Calculated properties

1. LuAlO3 (LuAP) [Imma]: HSE06 formation energy -3.4 eV atom⁻¹
2. Mg5ZnTe2SSe3 [P1]: HSE06 computed E_gap 3.2 eV
3. K2AsBr5 [C2], keeping the K2SbBr5 lattice: PBEsol (remark: without LO-TO splitting) maximum zone-center phonon frequency (no LO-TO splitting) 232 1/cm
4. LuCuO2 [P63/mmc]: MS0 electron band mass 0.66 m₀
5. Sc3RuAl3Sn2 [P-62m]: r2SCAN unit-cell edge length a 6.974 angstrom, cell parameter along the c axis 4.184 angstrom, ρ 5.222 g/cm^3, ⟨dNN⟩ 2.694 angstrom
6. RhSbO4 [Cmmm]: MS-PBEl D(E) averaged from about 0.2 eV below to about 0.2 eV above EF 0.116 states/eV per atom
7. ScZrV2Bi2 [I4mm]: SCAN+rVV10 D(E) averaged from about 0.2 eV below to about 0.2 eV above EF 0.592 states/eV per atom
8. Ca3Se2Te [P-3m1], under 3 GPa pressure: PBEsol computed E_gap 1.2 eV
9. LiMg2NS [P4/mmm]: LDA computed E_gap 1.7 eV
10. Ca2OTe [I-42d], keeping the Cd2OTe lattice: r2SCAN computed Eg^dir 2.733 eV
11. CrB-type niobium monoboride [Cmcm], (010) plane strained biaxially by +4.5%: r2SCAN mean atomic volume 12 Å³ per atom; vs measured: unstrained NbB (Cmcm): volume 11.39 Å³/atom (diffraction)
12. TiMoGe4 [C2/m], keeping the VMoGe4 lattice: r²SCAN+SOC D(E) averaged from about 0.2 eV below to about 0.2 eV above EF 0.327 states/eV per atom